Computed values

| compound | symmetry | functional | result | experiment |
|---|---|---|---|---|
| CsCaCl3 | P63/mmc | DFT (r2SCAN) | atomic volume 33.0 A^3/atom | - |
| BaPd(IO3)4 | P1 | DFT (r2SCAN) | atomic volume 16.9 A^3/atom | volume = 16.60 Å³/atom (293 K, diffraction) |
| LiLu3O5 | P-1 | DFT (r2SCAN) | density ρ 8.74 g/cm^3; decomposition energy (negative if stable) 56 meV/atom; cohesive energy 6.70 eV per atom | - |
| BaBeGeO4 | Cm | DFT (r2SCAN) | density ρ 4.65 g/cm^3; cohesive energy 5.64 eV per atom | - |
| PbPdO3 | Fd-3m | DFT (PBEsol) | heat of formation -0.66 eV per atom | - |
| Sr2PbS3 | P-3m1 | an optimally tuned hybrid (PBE-based, with a spin-orbit correction) | calculated energy difference ΔE_g between the smallest direct and fundamental band gaps using the optimally tuned (OT) hybrid 0.00 eV | - |
| CaS2O6 | P21/c | DFT (r2SCAN) | atomic volume 16.3 A^3/atom | - |
| K2P4O11 | P1 | DFT (r2SCAN) | atomic volume 16.1 A^3/atom | - |
| LaWN3 | Pna21 | hybrid DFT (HSE06) | atomic volume 12.8 A^3/atom | - |
| Ca3Mn4N7 | P1 | DFT (r2SCAN) | largest site-resolved magnetic moment 3.18 μ_B; μ_0M 0.97 T | - |
| Si2B2O7 | C2 | hybrid DFT (HSE06) | calculated direct band gap 8.45 eV | - |
| LiYPtGe | F-43m | DFT (PBE) | heat of formation -0.83 eV per atom | - |
| SrCuTeO4 | Cc | r²SCAN+rVV10 | density ρ 5.52 g/cm^3; cohesive energy 4.51 eV per atom | - |
| orthorhombic BeSiN2 | Pna21 | DD-RSH-CAM | calculated lowest direct band-to-band transition energy minus band gap in DD-RSH-CAM 0.17 eV | - |
| NpCoC2 | Amm2 | DFT (r2SCAN) | density ρ 10.72 g/cm^3; decomposition energy (negative if stable) -33 meV/atom; cohesive energy 6.30 eV per atom; Fermi-level density of states 0.40 per eV per atom | - |
| CuCd(OH)4 | P21 | r²SCAN+rVV10 | magnetic moment per atom 0.00 Bohr magnetons per atom | - |